DFT results

Task: estimate the SevenNet-0+D3(BJ) (machine-learned potential) result for Al1 O3 Y1 [I4/mcm, tetragonal] (remark: without LO-TO splitting).
Answer: maximum zone-center phonon frequency (no LO-TO splitting) 787 cm^-1

Q: What does Stillinger-Weber (force field) give for ordered CdS0.4Se0.4Te0.2 [I-4m2, tetragonal] (-4.5% axial strain along [001] at fixed cross-section) (remark: without LO-TO splitting)?
A: The maximum zone-center phonon frequency (no LO-TO splitting) is 389 cm^-1.

Task: estimate the DFT (PBE) result for an atomically thin sheet of In1 S1 (remark: without LO-TO splitting).
Answer: maximum zone-center phonon frequency (no LO-TO splitting) 276 cm^-1

Q: What does rVV10 give for S2 V1 [P-3m1, trigonal] (+3.6% (0001) biaxial strain) (remark: without LO-TO splitting)?
A: The maximum zone-center phonon frequency (no LO-TO splitting) is 373 cm^-1.
Measurements on unstrained S2 V1 (P-3m1) find a highest zone-centre phonon of 390 cm⁻¹ (powder, 5 K, far-infrared absorption in a CsI pellet).

Q: What does r2SCAN meta-GGA give for Al1 As3 In2 [I-4m2, tetragonal] (-1% uniaxial strain parallel to [110]) (remark: without LO-TO splitting)?
A: The maximum zone-center phonon frequency (no LO-TO splitting) is 352 cm^-1.

Task: estimate the WC result for zincblende Si0.5Ge0.5 (remark: without LO-TO splitting).
Answer: maximum zone-center phonon frequency (no LO-TO splitting) 409 cm^-1
In the lab, Si0.5Ge0.5 (diamond-type random alloy, Fd-3m) shows a highest zone-centre phonon of 490 cm⁻¹ (film, 300 K, Raman scattering).

Q: What does DFT-LDA give for PI3 [P63] (remark: without LO-TO splitting)?
A: The maximum zone-center phonon frequency (no LO-TO splitting) is 279 cm^-1.

Q: What does PET-OMat-S (machine-learned potential) give for Co2 Nb1 Si2 Ti1 [P21/m, monoclinic] (remark: without LO-TO splitting)?
A: The maximum zone-center phonon frequency (no LO-TO splitting) is 429 cm^-1.

Q: What does PET-MAD-S 1.6 (machine-learned potential) give for As1 P1 Zn3 [Cmme, orthorhombic] (remark: without LO-TO splitting)?
A: The maximum zone-center phonon frequency (no LO-TO splitting) is 303 cm^-1.

Q: What does DFT (PBEsol) give for hexagonal La2O3 (+3% axial strain along [11-20] at fixed cross-section) (remark: without LO-TO splitting)?
A: The maximum zone-center phonon frequency (no LO-TO splitting) is 429 cm^-1.
As measured, unstrained La2O3 (P-3m1) has a highest zone-centre phonon of 408 cm⁻¹ (single crystal, Raman spectroscopy).

Q: What does DFT (PBE) give for LaNaOS [P4/nmm] (remark: doubtful: the pseudopotential, basis or grid may have caused an error; without LO-TO splitting)?
A: The maximum zone-center phonon frequency (no LO-TO splitting) is 474 cm^-1.

Task: estimate the MACE-MPA-0 (machine-learned potential) result for As1 In3 P2 [P3m1, trigonal] (remark: without LO-TO splitting).
Answer: maximum zone-center phonon frequency (no LO-TO splitting) 322 cm^-1

Q: What does MACE-MPA-0 (machine-learned potential) give for CaCo2SnO6 [R32] (remark: without LO-TO splitting)?
A: The maximum zone-center phonon frequency (no LO-TO splitting) is 524 cm^-1.

Q: What does r2SCAN meta-GGA give for ordered Sc0.5In0.5N [R-3m, rhombohedral] (-4.5% axial strain along [0001] at fixed cross-section) (remark: without LO-TO splitting)?
A: The maximum zone-center phonon frequency (no LO-TO splitting) is 632 cm^-1.

Q: What does DFT (PBE) give for Al5 Bi1 Sb4 [I-4m2, tetragonal] (remark: without LO-TO splitting)?
A: The maximum zone-center phonon frequency (no LO-TO splitting) is 323 cm^-1.

Task: estimate the DFT (PBEsol) result for Mg1 O3 Si1 [Cm, monoclinic] (remark: without LO-TO splitting).
Answer: maximum zone-center phonon frequency (no LO-TO splitting) 949 cm^-1
When Mg1 O3 Si1 (R-3) is measured, the highest zone-centre phonon is 802 cm⁻¹ (powder, 293 K, Raman spectroscopy).